## alpha-GeTe (R3m), -2% biaxial strain in the (0001) plane
PBEsol results
remark: without LO-TO splitting
highest zone-center phonon: 134 cm-1
expt.: unstrained GeTe (rhombohedral ferroelectric, R3m): highest zone-centre phonon = 127 cm⁻¹ (Raman scattering)

## gray tin (elemental tin), pressure: 4 GPa
PET-OMat-S (machine-learned potential) results
remark: without LO-TO splitting
highest zone-center phonon: 200 cm-1
expt.: Sn (alpha-Sn, diamond structure, Fd-3m): highest zone-centre phonon = 197 cm⁻¹ (film, Raman spectroscopy)

## A15 Zr3Sn (Pm-3n)
PBEsol results
remark: without LO-TO splitting
highest zone-center phonon: 231 cm-1

## rutile stannic oxide
rigid-ion Morse (force field) results
remark: without LO-TO splitting
highest zone-center phonon: 857 cm-1
expt.: highest zone-centre phonon = 782 cm⁻¹ (rutile, single crystal, B2g)

## TiSiC2 (P3m1, trigonal)
PET-OMAD-S (machine-learned potential) results
remark: without LO-TO splitting
highest zone-center phonon: 722 cm-1

## low quartz (silicon dioxide), +1.2% (0001) biaxial strain
PBEsol results
remark: without LO-TO splitting
highest zone-center phonon: 1144 cm-1
expt.: unstrained SiO2 (P3221): highest zone-centre phonon = 1157 cm⁻¹ (1.5 K, infrared reflectivity fit)

## breithauptite (nickel monoantimonide), +3% [0001] uniaxial strain
r2SCAN results
remark: without LO-TO splitting
highest zone-center phonon: 226 cm-1

## hcp rhenium (P6_3/mmc, hexagonal), +2.4% (0001) biaxial strain
r2SCAN results
remark: without LO-TO splitting
highest zone-center phonon: 103 cm-1

## B1 barium monoselenide, pressure: 3 GPa
PBEsol results
remark: without LO-TO splitting
highest zone-center phonon: 122 cm-1
expt.: BaSe (Fm-3m) at ambient pressure: highest zone-centre phonon = 100 cm⁻¹ (infrared reflection TO mode)

## ZrTaNb2N4 (P-6m2)
r2SCAN results
remark: without LO-TO splitting
highest zone-center phonon: 657 cm-1

## Al3P2N (Imm2)
LDA results
remark: without LO-TO splitting
highest zone-center phonon: 666 cm-1

## ordered Sc0.5Ga0.5N (P3m1, trigonal), pressure: 15 GPa
PBEsol results
remark: without LO-TO splitting
highest zone-center phonon: 696 cm-1

## Al3Rh (Pm-3m, cubic)
PBEsol results
remark: without LO-TO splitting
highest zone-center phonon: 370 cm-1

## ordered Mg0.5Zn0.5Te (P-4m2, tetragonal), -0.5% (001) biaxial strain
PBEsol results
remark: without LO-TO splitting
highest zone-center phonon: 276 cm-1

## TaSiC2 (P-4m2, tetragonal)
PBEsol results
remark: without LO-TO splitting
highest zone-center phonon: 725 cm-1

## antifluorite Li2Se (Fm-3m)
PBEsol results
remark: without LO-TO splitting
highest zone-center phonon: 351 cm-1

## spinel cadmium thioindate
PBEsol results
remark: without LO-TO splitting
highest zone-center phonon: 351 cm-1
expt.: highest zone-centre phonon = 374 cm⁻¹ (spinel, 76 K, A1g, Raman)

## L12 TiPd3 (Pm-3m)
PBE results
remark: without LO-TO splitting
highest zone-center phonon: 206 cm-1

## molybdenum monophosphide (P-6m2, hexagonal), pressure: 8 GPa
PET-OMAD-S (machine-learned potential) results
remark: without LO-TO splitting
highest zone-center phonon: 425 cm-1
expt.: MoP (P-6m2) at ambient pressure: highest zone-centre phonon = 409 cm⁻¹ (single crystal, Raman at room temperature)

## zinc-blende AlAs (F-43m)
SevenNet-0 (machine-learned potential) results
remark: without LO-TO splitting
highest zone-center phonon: 289 cm-1
expt.: highest zone-centre phonon = 363 cm⁻¹ (zinc blende, Raman)

## rhodium disulphide (P4_2/mnm, tetragonal)
PET-OMAD-S (machine-learned potential) results
remark: without LO-TO splitting
highest zone-center phonon: 448 cm-1

## NiMoWTi (F-43m, cubic)
r2SCAN results
remark: without LO-TO splitting
highest zone-center phonon: 258 cm-1

## AlB2-type magnesium diboride (P6/mmm, hexagonal), pressure: 20 GPa
LDA results
remark: doubtful; without LO-TO splitting
highest zone-center phonon: 759 cm-1

## 3R-RhAgO2
MACE-MPA-0 (machine-learned potential) results
remark: without LO-TO splitting
highest zone-center phonon: 522 cm-1

## W2TaC3 (P-6m2)
PBEsol results
remark: without LO-TO splitting
highest zone-center phonon: 723 cm-1

## HfSiC2 (P-4m2, tetragonal)
PET-MAD-S 1.6 (machine-learned potential) results
remark: without LO-TO splitting
highest zone-center phonon: 749 cm-1

## ordered Sc0.5In0.5N (P3m1, trigonal)
PBEsol results
remark: without LO-TO splitting
highest zone-center phonon: 561 cm-1

## ilmenite cadmium metastannate (R-3, rhombohedral)
PBEsol results
remark: without LO-TO splitting
highest zone-center phonon: 596 cm-1

## beryllium (P6_3/mmc, hexagonal), pressure: 6 GPa
PBE results
remark: without LO-TO splitting
highest zone-center phonon: 734 cm-1

## CaC2-type strontium dicarbide
PBEsol results
remark: without LO-TO splitting
highest zone-center phonon: 1861 cm-1
expt.: highest zone-centre phonon = 1850 cm⁻¹ (powder)

## antifluorite lithium sulphide
PBEsol results
remark: without LO-TO splitting
highest zone-center phonon: 388 cm-1
expt.: highest zone-centre phonon = 373 cm⁻¹ (powder, Raman spectroscopy)

## fluorite-type lutetium dihydride (Fm-3m, cubic)
r2SCAN results
remark: without LO-TO splitting
highest zone-center phonon: 1223 cm-1
expt.: highest zone-centre phonon = 1200 cm⁻¹ (powder, Raman spectroscopy)